How well do first-principles methods describe Ba-122 (BaFe2As2)?

Lattice constant a: calculated: DFT (PBE) 3.984 Å; DFT (PBEsol) 3.909 Å; r2SCAN meta-GGA 3.924 Å | measured: 3.962 Å (ThCr2Si2 type, 298 K)
Volume: calculated: MS2 19.02 Å³/atom; PET-MAD-S 1.6 (machine-learned potential) 19.48 Å³/atom; PET-OMAD-S (machine-learned potential) 18.93 Å³/atom; CHGNet 0.3.0 (machine-learned potential) 20.12 Å³/atom; r2SCAN+rVV10 19.19 Å³/atom; PET-OMat-S (machine-learned potential) 20.13 Å³/atom; MACE-MPA-0 (machine-learned potential) 19.57 Å³/atom; DFT (PBEsol) 18.85 Å³/atom; DFT (PBE) 20.18 Å³/atom; SevenNet-l3i5 (machine-learned potential) 20.07 Å³/atom; RPBE 21.53 Å³/atom; optB88-vdW 20.42 Å³/atom | measured: 20.43 Å³/atom (293 K, diffraction)
Bulk modulus: calculated: DFT (PBEsol) 76 GPa | measured: 65.7 GPa (tetragonal ThCr2Si2-type, 300 K, high-pressure synchrotron powder XRD)
Lattice constant c: calculated: DFT (PBE) 12.7 Å; r2SCAN meta-GGA 12.66 Å; DFT (PBEsol) 12.35 Å | measured: 13.02 Å (293 K, diffraction); 12.969 Å (tetragonal ThCr2Si2-type, 175 K, neutron powder diffraction)